Compound & Space group & System & Method & Volume [Å³/atom] & expt. \\
\hline
In2S2Te & R3m & - & r2SCAN+rVV10 & 27.2 & - \\
Br5Cs3Zn & I4/mcm & - & r2SCAN+rVV10 & 37.7 & - \\
AlIr2Y2 & Immm & - & PBEsol & 19.7 & - \\
HfPdCuIn & F-43m & - & r2SCAN & 16.8 & - \\
sulvanite-type copper niobium sulfide & - & - & r2SCAN & 20.6 & volume 20.80 Å³/atom (294 K, diffraction) \\
Cu2O5Sr3 & Immm & - & r2SCAN & 13.9 & - \\
Ag7Ir3 & Cmmm & - & r2SCAN & 16.7 & - \\
AgF6U & P4_2/mcm & - & r2SCAN & 15.9 & - \\
NSiZr3 & Cmcm & - & r2SCAN+rVV10 & 16.5 & - \\
Y2Zn17 & R-3m & - & r2SCAN & 15.5 & volume 16.07 Å³/atom (diffraction) \\
B2CeRu2 & Fddd & - & r2SCAN & 14.7 & B2CeRu2 (F222): volume 14.73 Å³/atom (diffraction) \\
Al31C16S8ScSe8 & P1 & - & r2SCANh & 15.9 & - \\
wurtzite-stannite Cu2MgSe4Si & - & - & r2SCAN+rVV10 & 21.7 & volume 21.98 Å³/atom (293 K, diffraction) \\
Ag24O32P7Sb & I23 & - & r2SCANh & 13.8 & - \\
Sb2Se2Te & R-3m & - & r2SCAN+rVV10 & 28.9 & Sb2Se2Te (R3m): volume 28.79 Å³/atom (diffraction) \\
AgHgO2 & C2/m & - & r2SCAN & 15.2 & - \\
BaSe3Ta & P6_3/mmc & - & r2SCAN+rVV10 & 26.1 & - \\
B2GaO6Sc & R-3 & - & HSE06 & 9.3 & - \\
Tb3Zn2 & I4/mmm & - & r2SCAN+rVV10 & 24.2 & - \\
Mg3TeO6 & R-3 & - & HSE06+D3 & 10.7 & - \\
SrCr10O15 & Cmce & - & r2SCAN & 10.4 & volume 10.18 Å³/atom (diffraction) \\
MgSe4Sm2 & Fd-3m & - & r2SCAN & 29.4 & - \\
GeNbSc & I4/mmm & - & r2SCAN & 18.9 & - \\
NaSmGeO4 & Pnma & - & HSE06 & 14.6 & NaSmGeO4 (Pna21): volume 14.31 Å³/atom (diffraction) \\
NaEu2Zn & P4/mmm & - & r2SCAN+rVV10 & 32.5 & - \\
Cu7SnZn4 & P-1 & - & r2SCAN & 13.0 & - \\
V4GaC3 & P63/mmc & - & PBEsol & 10.1 & - \\
TeO3 & R-3c & no spin & HSE06 & 11.5 & TeO3 (R-3c): volume 11.27 Å³/atom (diffraction) \\
AgCdInS3 & Cc & - & r2SCAN & 24.9 & - \\
Al2CS & I-42d & - & r2SCAN+rVV10 & 15.2 & - \\
cubic HfO2 & Fm-3m & - & r2SCAN & 10.8 & volume 11.15 Å³/atom (diffraction) \\
AlFe6Sn & P4/mmm & - & r2SCAN & 13.0 & - \\